## WMo in Pmm2
EAM (force field) results
volume: 15.9 Å^3/atom

## ZrPtGe2Si2 in C2
PBEsol results
density: 8.359 g/cm³
avg. NN distance r_NN: 2.626 Å
lattice constant a: 5.147 Å
length of lattice vector b: 8.129 Å
unit cell dimension c: 5.266 Å
angle β between the conventional lattice vectors a and c: 118.4 deg

## iron hafnium silicide Fe2HfSi2 in Pbcm
PBE results
maximum atom-resolved spin moment: 1.390 μ_B

## rock-salt cesium chloride in Fm-3m
WC results
volume: 41.3 Å^3/atom
expt.: volume 43.24 Å³/atom (diffraction)

## scandium yttrium oxide ScYO3 in R32
r2SCAN results
density: 4.599 g/cm³
avg. NN distance r_NN: 2.156 Å
lattice constant a: 5.582 Å
unit cell dimension c: 14.60 Å
average distance from the Y site to its 6 nearest neighbors: 2.278 Å
expt.: ScYO3 (perovskite, Pnma): density 4.931 g/cm³ (from unit-cell volume)

## CrFePtPd in Pmm2
PBEsol results
volume: 13.4 Å^3/atom

## CdZnNb2S7 in C2, -0.75% biaxial strain in the (001) plane
PBEsol results
lattice constant a: 7.405 Å
length of lattice vector b: 10.68 Å
unit cell dimension c: 6.456 Å
density: 3.862 g/cm³
avg. NN distance r_NN: 2.288 Å
shortest center-to-vertex distance in the S coordination polyhedron: 2.199 Å

## hafnium silicate (HfSiO4) in Cmmm, biaxial ε_∥ = -1%, (001) plane
PBE results
lattice constant a: 6.308 Å
length of lattice vector b: 6.497 Å
unit cell dimension c: 2.991 Å
density: 7.330 g/cm³
avg. NN distance r_NN: 1.853 Å
shortest center-to-vertex distance in the Hf coordination polyhedron: 2.043 Å
expt.: unstrained HfSiO4 (phase not stated): density 6.97 g/cm³

## potassium yttrium sulfide KYS2 in R-3m
PBE results
volume: 26.2 Å^3/atom
expt.: volume 25.54 Å³/atom (293 K, diffraction)

## titanium vanadium oxide Ti3VO8 in P2/m
LDA results
magnetization M: 0.08 μ_B/atom

## GdGaO3 in R3c
PBE+U results
magnetization M: 1.40 μ_B/atom

## olivine-type LiNiAsO4
PBE+U results
volume: 11.0 Å^3/atom

## half-Heusler yttrium palladium bismuthide in F-43m
PET-OMat-S (machine-learned potential) results
volume: 25.5 Å^3/atom

## TaNb2AsO10 in Pm
r2SCAN results
density: 5.368 g/cm³
avg. NN distance r_NN: 1.828 Å
lattice constant a: 3.910 Å
length of lattice vector b: 3.767 Å
unit cell dimension c: 12.64 Å
angle β between the conventional lattice vectors a and c: 90.03 deg

## strontium cadmium oxide SrCdO2 in R-3m, lattice fixed to that of SrCaO2
LDA results
remark: doubtful
arithmetic mean of the Voigt and Reuss shear moduli: 37.47 GPa
Young's modulus (Voigt–Reuss–Hill average): 101.0 GPa
Poisson's ratio (Hill): 0.347
longitudinal sound speed in the polycrystalline material: 4.946 km/s
isotropic aggregate V_S: 2.393 km/s
Θ_D (elastic): 326.7 K

## nitratine (sodium nitrate) in R-3c, at 4 gigapascals
HSE06@PBE results
calculated electronic band gap: 5.28 eV

## ordered ZnSe0.5Te0.5 in P3m1
HSE06 results
calculated lowest direct bandgap: 1.377 eV
expt.: ZnSe0.5Te0.5 (alloy, F-43m): band gap 2.3 eV

## Pb4C3Ge in Amm2, biaxial ε_∥ = -3%, (010) plane
PBEsol results
volume: 20.7 Å^3/atom

## ordered Rb0.5Li0.5Ta0.5Nb0.5O3 in R3m
PBE results
calculated electronic band gap: 2.52 eV

## ruthenium zirconium molybdenum nitride RuZrMo4N6 in P3m1
MACE-MPA-0 (machine-learned potential) results
remark: without LO-TO splitting
maximum zone-center phonon frequency (no LO-TO splitting): 587 cm-1

## barium lanthanum chromium oxide BaLa3Cr4O12 in Pm
r2SCAN results
maximum atom-resolved spin moment: 2.720 μ_B

## ordered Ta0.625Nb0.375C in R3m, +1.5% uniaxial strain parallel to [0001]
PBE results
average lateral strain: -0.387 %

## ordered In0.5Al0.5As0.5Sb0.5 in Pmm2
PW91 results
remark: doubtful: it includes the strain energy of another functional's geometry
ΔE_f: -0.25 eV per atom

## Ce-Rh-Cd-In compound CeRhCd2In3 in P-4m2, biaxial ε_∥ = +1%, (100) plane
PBEsol results
magnetization M: 0.09 μ_B/atom

## La3Sc in Imm2
r2SCAN results
calculated electronic band gap: 0.00 eV

## Zn3Al2Ge3N8 in Cmm2, biaxial ε_∥ = +2.25%, (001) plane
PBEsol results
largest Al–ligand distance in the first coordination shell: 2.016 Å
strain perpendicular to the (001) plane: -3.064 %

## hexagonal close-packed zirconium
PBE results
volume: 23.4 Å^3/atom
expt.: volume 23.28 Å³/atom (diffraction)

## niobium aluminum arsenide Nb6AlAs in Pm-3
PBEsol results
density: 8.207 g/cm³
avg. NN distance r_NN: 2.622 Å
lattice constant a: 5.110 Å
average distance from the As site to its 12 nearest neighbors: 2.854 Å

## antimony triiodide (SbI3), 2D sheet, isotropic in-plane strain of +1.6%
HSE06@PBE results
calculated lowest direct bandgap: 3.001 eV

## theta-tantalum nitride in P-6m2, biaxial ε_∥ = -3%, (0001) plane
PBEsol results
density of states within about 0.2 eV of the Fermi energy: 0.031 states/eV per atom
strain energy E_s: 54.87 meV per atom
direction-averaged in-plane stress σ_ip (positive for tension): -28.25 GPa

## AlBN2 in R3m, (0001) in-plane biaxial strain of +2%, no out-of-plane cell relaxation
r2SCAN results
calculated lowest direct bandgap: 4.564 eV

## titanium tantalum niobium carbide TiTaNbC3 in Pm, shear strain of +1.5% between the [001] and [100] directions
r2SCAN results
density of states within about 0.4 eV of the Fermi energy: 0.308 states/eV per atom
strain energy E_s: 1.857 meV per atom
shear stress: 3.611 GPa